With r2SCAN meta-GGA, we obtain for orthorhombic RbSbB2O6 (space group Pmn2_1) a mean electronic permittivity of 2.78.

Experiment gives HgS (P3221) an electronic permittivity of 6.3 (α, in the basal plane) and a static permittivity of 20 (cinnabar, at 1 MHz). Calculations on cinnabar (HgS) (space group P3221) with r2SCAN meta-GGA yield a mean electronic permittivity of 7.60, a mean static permittivity of 17.4, a mean polar phonon of 19 meV and a mean phonon of 19 meV.

Calculations on LiMgPdSn-type TiFeCoAl with r2SCAN meta-GGA yield a mean electronic permittivity of 35.60.

Calculations on rhombohedral ordered Sn0.75Ge0.25Te (space group R3m) with r2SCAN meta-GGA yield a mean electronic permittivity of 39.40, a mean static permittivity of 170.6, a mean polar phonon of 15 meV and a mean phonon of 11 meV.

Calculations on monoclinic Ag2CdSnSeS3 (space group Cm) with r²SCAN+rVV10 and r²SCAN yield a mean electronic permittivity of 7.41.

Calculations on AgHg2AlSe4 (space group I-42m) with r²SCAN+rVV10 and r²SCAN yield a mean electronic permittivity of 8.96.

With r²SCAN+rVV10 and r²SCAN, we obtain for orthorhombic Ag2GeTeS2 (space group Imm2) a mean electronic permittivity of 9.27.

Calculations on tetragonal ordered In2.5Ga0.5F4 (space group I-4) with r2SCAN meta-GGA yield a mean electronic permittivity of 4.32.

Calculations on Sn(SeO3)2 (space group P21/c) with r2SCAN meta-GGA yield a mean electronic permittivity of 3.30, a mean static permittivity of 9.2, a mean polar phonon of 40 meV and a mean phonon of 46 meV.

With r²SCAN+rVV10 and r²SCAN, we obtain for Y2ZnSe4 spinel a mean electronic permittivity of 6.79.

Calculations on orthorhombic LaYO3 (space group Imma) with r2SCAN meta-GGA yield a mean electronic permittivity of 4.25.

In experiments on InSe (layered, R3m), the electronic permittivity is 7 (along c, reflectivity). In experiments on InSe (phase not stated), the static permittivity is 10.6. With r2SCAN meta-GGA, we obtain for monoclinic InSe a mean electronic permittivity of 9.90, a mean static permittivity of 16.0, a mean polar phonon of 24 meV and a mean phonon of 16 meV.

With r2SCAN meta-GGA, we obtain for cubic TiFeRuGe (space group F-43m) a mean electronic permittivity of 29.18.

When AgGaSe2 (I-42d) is measured, the electronic permittivity is 6.8 (298 K). With r²SCAN+rVV10 and r²SCAN, we obtain for tetragonal AgGaSe2 (space group P-4m2) a mean electronic permittivity of 8.34.

With r2SCAN meta-GGA, we obtain for trigonal BaGaGeH (space group P3m1) a mean electronic permittivity of 15.55.

Experimentally, Dy2O3 (Ia-3) has an electronic permittivity of 3.42 (optical region, evaporated thin film). Experimentally, Dy2O3 (cubic, Ia-3) has a static permittivity of 13.1 (bulk value). Calculations on monoclinic Dy2O3 with r2SCAN meta-GGA yield a mean electronic permittivity of 4.10, a mean static permittivity of 21.6, a mean polar phonon of 61 meV and a mean phonon of 37 meV.

With r2SCAN meta-GGA, we obtain for orthorhombic IrGeP (space group Pmn2_1) a mean electronic permittivity of 19.80.

With r²SCAN+rVV10 and r²SCAN, we obtain for rhombohedral ordered GeTe0.75Se0.25 (space group R3m) a mean electronic permittivity of 36.11.

Calculations on AgZnInTe3 (space group Cm) with r²SCAN+rVV10 and r²SCAN yield a mean electronic permittivity of 9.14.

With r2SCAN meta-GGA, we obtain for orthorhombic SrMgGe (space group Pnma) a mean electronic permittivity of 16.10.

Calculations on orthorhombic Na2(H2SeO3)(SeO4)·H2O (space group Cmc2_1) with r2SCAN meta-GGA yield a mean electronic permittivity of 2.57.

Calculations on cubic NbNiGa (space group F-43m) with r2SCAN meta-GGA yield a mean electronic permittivity of 28.98.

Calculations on CaLaGa3O7 (space group Cmm2) with r2SCAN meta-GGA yield a mean electronic permittivity of 3.46.

With r²SCAN+rVV10 and r²SCAN, we obtain for tetragonal Tl2HgSnTe4 (space group I-42m) a mean electronic permittivity of 13.63.

With r2SCAN meta-GGA, we obtain for tetragonal Zr2TiO6 (space group P4_2/mnm) a mean electronic permittivity of 5.30, a mean static permittivity of 64.0, a mean polar phonon of 85 meV and a mean phonon of 45 meV.

Calculations on orthorhombic Ca3SiO (space group Imma) with r2SCAN meta-GGA yield a mean electronic permittivity of 14.27.

Calculations on Pb2MgTeO6 (space group Fm-3m) with r2SCAN meta-GGA yield a mean electronic permittivity of 5.11.

Calculations on Ba2CaMoO6 (space group Fm-3m) with r2SCAN meta-GGA yield a mean electronic permittivity of 4.43.

Calculations on tetragonal Ag2MgSnTe4 (space group I-42m) with r²SCAN+rVV10 and r²SCAN yield a mean electronic permittivity of 9.54.

With r²SCAN+rVV10 and r²SCAN, we obtain for anti-Ruddlesden-Popper Ba4Sb2O a mean electronic permittivity of 8.00.

With r²SCAN+rVV10 and r²SCAN, we obtain for tetradymite Bi2Te2S a mean electronic permittivity of 17.80.

Calculations on trigonal LaCuZnP2 (space group P3m1) with r2SCAN meta-GGA yield a mean electronic permittivity of 16.01.